Computed values

| formula | space group | experiment | functional | remark | result |
|---|---|---|---|---|---|
| Sc4PdGa2Al | R-3m | - | r2SCAN meta-GGA | - | interband ε2 (3 eV) 14; interband ε2 (5 eV) 11 |
| SrPd(SO4)2 | R-3 | - | r2SCAN meta-GGA | - | quadrupole coupling size (S) 0.444 MHz; highest NQR line (S) 0.222 MHz |
| SrLa2Pt2 | P4/mbm | - | r2SCAN meta-GGA | - | mean Bader charge (Sr) 0.90 e; mean Bader charge (La) 1.36 e; mean Bader charge (Pt) -1.81 e |
| FrNbF6 | P4_2/mcm | - | r2SCAN meta-GGA | - | mean Bader basin volume (Fr) 42.8 Å³; mean Bader basin volume (Nb) 8.5 Å³; mean Bader basin volume (F) 17.9 Å³ |
| La2Pd4Zn3In | P-4m2 | - | r2SCAN meta-GGA | - | absorption of a small sphere in water (400 to 700 nm) 25 μm²/μm³; absorption of a small sphere in water (700 to 1350 nm) 4.8 μm²/μm³ |
| LaFeNiAs2 | I-4m2 | - | r2SCAN meta-GGA | - | net moment 0.00 μB/atom |
| Ca2Sn2S5 | Cmc21 | - | r2SCAN+rVV10 | - | elastic constant (C11) 95.3 GPa; elastic constant (C12) 11.6 GPa; elastic constant (C13) 30.0 GPa; elastic constant (C22) 19.6 GPa; elastic constant (C23) 15.7 GPa; elastic constant (C33) 58.6 GPa |
| Sr2Ir2Ga3 | C2/m | - | r2SCAN meta-GGA | - | nearest neighbours (Ir–Ga) 2.52 Å; nearest neighbours (Sr–Ir) 3.07 Å |
| Sc2O2Te | I4/mmm | - | r2SCAN meta-GGA | - | electron density of states mass 3.1 m_e; effective density of conduction states at 300 K 1.4e+20 per cm³; distance to the next conduction band 0.90 eV; hole mass 0.40 m_e; hole density of states mass 2.6 m_e; effective density of valence states at 300 K 1.1e+20 per cm³ |
| La2FePtN | P4/mmm | - | r2SCAN meta-GGA | - | unscreened plasma energy of free electrons 3.32 eV; least unscreened plasma energy over polarisations 3.07 eV; lowest plasmon 11.80 eV; sunlight absorbed by an opaque piece 50 %; daylight through a 10 nm film 33 %; width of hyperbolic range 0.00 eV |
| Na2TlSbBr6 | R3 | - | r2SCAN+rVV10 | - | electron density of states mass 6.8 m_e; effective density of conduction states at 300 K 4.5e+20 per cm³; distance to the next conduction band 0.00 eV; hole mass 0.88 m_e; hole density of states mass 0.84 m_e; effective density of valence states at 300 K 1.9e+19 per cm³ |
| CsBa2Br5 | P2_1/c | - | r2SCAN+rVV10 | - | bulk modulus 20 GPa |
| Mg4Zn3 | R-3 | - | r2SCAN meta-GGA | - | field gradient Vzz (Zn) -0.90 ×10²¹ V/m²; field gradient's asymmetry (Zn) 0.99; quadrupole coupling size (Zn) 2.67 MHz; highest NQR line (Zn) 0.707 MHz |
| MoNi | P21/m | - | r2SCAN meta-GGA | - | energy of formation 0.01 eV/atom |
| FePdPtAg | P4mm | - | r2SCAN meta-GGA | - | electrons per atom (filled shells, Ag 4d) 9.8; band centre from the Fermi level (filled shells, Ag 4d) -4.34 eV |
| Sr2Cu4Sb3As | P-4m2 | - | r2SCAN meta-GGA | - | mean interband ε2 from 800 to 2500 nm 18 |
| CsAgSnCl6 | P312 | - | r2SCAN+rVV10 | - | calculated least direct gap with spin-orbit coupling 2.21 eV |
| Na3LiBi2O6 | C2/m | - | HSE06 hybrid DFT | - | calculated least direct gap 0.90 eV; calculated band gap with spin-orbit coupling 0.86 eV |
| HfZr2Ni4P4 | Pm | - | r2SCAN meta-GGA | - | nearest neighbours (Ni–P) 2.27 Å; nearest neighbours (Hf–P) 2.52 Å; nearest neighbours (Zr–P) 2.66 Å |
| RbMgPO4 (magnesium rubidium phosphate) | Pna2_1 | - | r2SCAN meta-GGA | - | electron mass (along b) 0.49 m_e; electron mass (along c) 0.49 m_e; electron mass (along a) 0.51 m_e |
| Ca3Mg2Zn9 | Immm | - | r2SCAN meta-GGA | - | mean Bader charge (Ca) 1.35 e; mean Bader charge (Mg) 1.45 e; mean Bader charge (Zn) -0.77 e |
| La2HgOsO8 | C2/m | - | r2SCAN meta-GGA | - | energy above hull 24 meV/atom; cohesive energy 5.33 eV/atom; density 7.35 g/cm³; formation energy with spin-orbit coupling -2.069 eV/atom |
| KAs4O6Br | P6/mmm | - | r2SCAN+rVV10 | - | hydrostatic bulk modulus 35.4 GPa |
| FeCoP2 | Pmn2_1 | - | r2SCAN meta-GGA | - | reflectance (450 nm) 41 %; reflectance (550 nm) 50 %; reflectance (633 nm) 51 %; reflectance (650 nm) 51 % |
| Zr2CoSi | Amm2 | - | r2SCAN meta-GGA | - | energy of formation -0.62 eV/atom |
| Ti4Fe3Pt | P4/mmm | - | r2SCAN meta-GGA | - | volume 14.1 Å³/atom |
| K4Nb2S11 | Pca2_1 | - | r2SCAN with spin–orbit coupling | - | r2SCAN gap with the coupling 1.63 eV |
| CuNiF4 | P2_1/c | - | HSE06 hybrid DFT | - | calculated least direct gap 4.49 eV |
| Bi2ZnO4 | C2/m | - | r2SCAN+rVV10 | elastically unstable | elastic constant (C46) -2.8 GPa |
| Hf2SbTe2 | R-3m | - | r2SCAN+rVV10 | - | mean Bader basin volume (Hf) 15.4 Å³; mean Bader basin volume (Sb) 32.0 Å³; mean Bader basin volume (Te) 38.9 Å³ |
| Li2NiMn3O8 | P4332 | ordered moment = 1.6 μB (for Ni, at 5 K, by neutron diffraction, on a powder), ordered moment = 2.8 μB (for Mn, at 5 K, by neutron diffraction, on a powder) | r2SCAN+U | - | site moments (Ni) -1.65 μB; site moments (Mn) 2.63 μB |
| Ce2Ru2In3 | Pnma | - | r2SCAN meta-GGA | - | calculated band gap 0.00 eV |